DFT results

Ge1 Si1 Sn1 [Imm2, No. 44], biaxial ε∥ = +0.8%, (100) plane / PBEsol / atomic volume 25.5 Å³/atom
anatase-type SnO2 / r2SCAN / atomic volume 13.7 Å³/atom [experimental value: SnO2 (P42/mnm): volume 11.97 Å³/atom (diffraction)]
As1 B2 Sb1 [R3m, No. 160] / LDA / atomic volume 15.7 Å³/atom
intermetallic MnCoNi [P3m1, No. 156], biaxial ε∥ = +3%, (0001) plane / MEAM (force field) / atomic volume 11.8 Å³/atom
Ge1 O4 Si1 [Pmmm, No. 47] / PBEsol / atomic volume 8.6 Å³/atom
TiTaW [Imma] / EAM (force field) / atomic volume 18.1 Å³/atom
Br1 K1 O3 [R3m, No. 160] / PBEsol / atomic volume 16.6 Å³/atom [experimental value: volume 16.95 Å³/atom (diffraction)]
In2GaAs3 [Imm2] / PBEsol / atomic volume 26.3 Å³/atom
alpha-Tl / RPBE / atomic volume 33.8 Å³/atom [experimental value: volume 28.04 Å³/atom (5 K, diffraction)]
lithium silver chloride LiAgCl2 [P4/mmm, No. 123] / PBEsol / atomic volume 19.1 Å³/atom
Cd2 S1 Se1 [R-3m, No. 166] / PET-OMat-S (machine-learned potential) / atomic volume 22.3 Å³/atom
intermetallic PdNi2 [P-3m1, No. 164] / WC (remark: doubtful: the cell isn't fully relaxed) / atomic volume 12.1 Å³/atom
Ge1 Ni1 Pt1 Si1 [P2_1, No. 4], uniaxial [100] strain of -0.75% / PBE / atomic volume 14.4 Å³/atom
intermetallic AuCu4 [R-3m, No. 166] / PBEsol / atomic volume 12.8 Å³/atom
tin germanide SnGe [C2/m, No. 12], biaxial ε∥ = +4.5%, (010) plane / GFN1-xTB (tight binding) / atomic volume 20.4 Å³/atom
indium gallium aluminum nitride In4GaAlN6 [P3m1, No. 156] / GFN1-xTB (tight binding) / atomic volume 15.7 Å³/atom